Computed values

Q: What does PBEsol give for CaCrO3 [Pm-3m] (at 2.5 GPa)?
A: The atomic volume is 10.2 Å³ per atom.

Q: What does PET-OMat-S (machine-learned potential) give for orthorhombic Cu₅AgSb₂ [#38] ((001)-plane biaxial strain: +1%)?
A: The atomic volume is 16.1 Å³ per atom.

Task: estimate the PBEsol result for CO2 [R32].
Answer: atomic volume 9.2 Å³ per atom
Measurements on CO2 (Pa-3) find a volume of 14.82 Å³/atom (150 K, diffraction).

Q: What does CHGNet 0.3.0 (machine-learned potential) give for cubic Ga₄CdZnO₈ [#216] (at 7.5 gigapascals)?
A: The atomic volume is 10.9 Å³ per atom.

Q: What does PET-OMat-S (machine-learned potential) give for InAgCs₂Cl₆ double perovskite [#225]?
A: The atomic volume is 30.3 Å³ per atom.
In experiments on InAgCs2Cl6 (Fm-3m), the volume is 28.68 Å³/atom (213 K, diffraction).

Q: What does PBE give for orthorhombic ScGdO₃ ((001)-plane biaxial strain: +2%)?
A: The atomic volume is 13.1 Å³ per atom.
In experiments on unstrained ScGdO3 (Pnma), the volume is 12.47 Å³/atom (diffraction).

Q: What does r2SCAN give for orthorhombic CuMg₆Sb [#38]?
A: The atomic volume is 21.3 Å³ per atom.

Task: estimate the PET-OMat-S (machine-learned potential) result for CoCu [P-6m2].
Answer: atomic volume 11.3 Å³ per atom

Task: estimate the PBE+D3 result for CuAu-ordered CuInTe2 [P-4m2].
Answer: atomic volume 30.5 Å³ per atom
As measured, CuInTe2 (I-42d) has a volume of 29.33 Å³/atom (diffraction).

Task: estimate the PBEsol result for TaNbRu2 [P4/mmm].
Answer: atomic volume 15.6 Å³ per atom

Task: estimate the r2SCAN result for cubic TiBa₂SiO₆ [#225].
Answer: atomic volume 11.7 Å³ per atom

Q: What does PBE give for tetragonal Cu₂OSe [#115] ((001)-plane biaxial strain: -1.6%)?
A: The atomic volume is 15.3 Å³ per atom.

Q: What does rev-vdW-DF2 give for orthorhombic Sn₄S₂SeTe [#25]?
A: The atomic volume is 26.9 Å³ per atom.

Task: estimate the r2SCAN result for Ni4SiGe3 [Pmn21] (+3% uniaxial strain along [001]).
Answer: atomic volume 13.0 Å³ per atom

Task: estimate the PBE result for CuAl2-type In₂Cu.
Answer: atomic volume 20.5 Å³ per atom

Q: What does MACE-MPA-0 (machine-learned potential) give for CdBe3S2Se2 [P3m1] (at 8 GPa)?
A: The atomic volume is 16.6 Å³ per atom.

Task: estimate the PBEsol result for L12 Fe3Pd [Pm-3m] (no spin).
Answer: atomic volume 11.0 Å³ per atom
Experimentally, Fe3Pd (Pm-3m) has a volume of 13.91 Å³/atom (diffraction).

Q: What does PET-MAD-S 1.6 (machine-learned potential) give for tetragonal Bi₂O₂S [#139]?
A: The atomic volume is 17.7 Å³ per atom.

Task: estimate the EAM (force field) result for tetragonal Ni₃Pt₃Fe₂ [#99].
Answer: atomic volume 12.2 Å³ per atom

Q: What does PW91 give for rhombohedral MoSiC₂ [#160]?
A: The atomic volume is 11.7 Å³ per atom.

Task: estimate the rev-vdW-DF2 result for beta-NiAs₂.
Answer: atomic volume 16.8 Å³ per atom
In the lab, NiAs2 (Pnnm) shows a volume of 16.29 Å³/atom (diffraction).

Task: estimate the PET-OMat-S (machine-learned potential) result for tetragonal NiCoTaSi₂ [#119].
Answer: atomic volume 12.8 Å³ per atom

Task: estimate the MACE-MPA-0 (machine-learned potential) result for TiTa2NbSi8 [Pmm2].
Answer: atomic volume 14.6 Å³ per atom

Q: What does PBE+D3(BJ) give for wurtzite CdS [P63mc]?
A: The atomic volume is 25.2 Å³ per atom.
Experiment gives it a volume of 25.12 Å³/atom (diffraction).

Task: estimate the PET-OMAD-S (machine-learned potential) result for B1 ZnO ((001)-plane biaxial strain: +4.5%).
Answer: atomic volume 10.1 Å³ per atom
Experiment gives unstrained ZnO (P63mc) a volume of 11.90 Å³/atom (298 K, diffraction).

Q: What does PBE+D3(BJ) give for hexagonal MoVSe₄ [#187]?
A: The atomic volume is 19.5 Å³ per atom.

Task: estimate the PET-OMAD-S (machine-learned potential) result for orthorhombic CrMgO₄ [#63] (+2% strain applied along the [001] axis).
Answer: atomic volume 12.3 Å³ per atom
In experiments on unstrained CrMgO4 (Cmcm), the volume is 11.78 Å³/atom (diffraction).

Q: What does revPBE give for In2GaAlN4 [P3m1]?
A: The atomic volume is 13.9 Å³ per atom.

Q: What does PET-OMat-S (machine-learned potential) give for triclinic InAgSTe [#1]?
A: The atomic volume is 29.8 Å³ per atom.

Q: What does PBEsol+D3(BJ) give for tetragonal KSbF₆ [#132] (at 10 gigapascals)?
A: The atomic volume is 13.2 Å³ per atom.

Task: estimate the PBEsol result for rhombohedral Cu₄Pt [#166].
Answer: atomic volume 12.3 Å³ per atom

Q: What does PBE give for tetragonal Cu₃Ni [#139]?
A: The atomic volume is 11.6 Å³ per atom.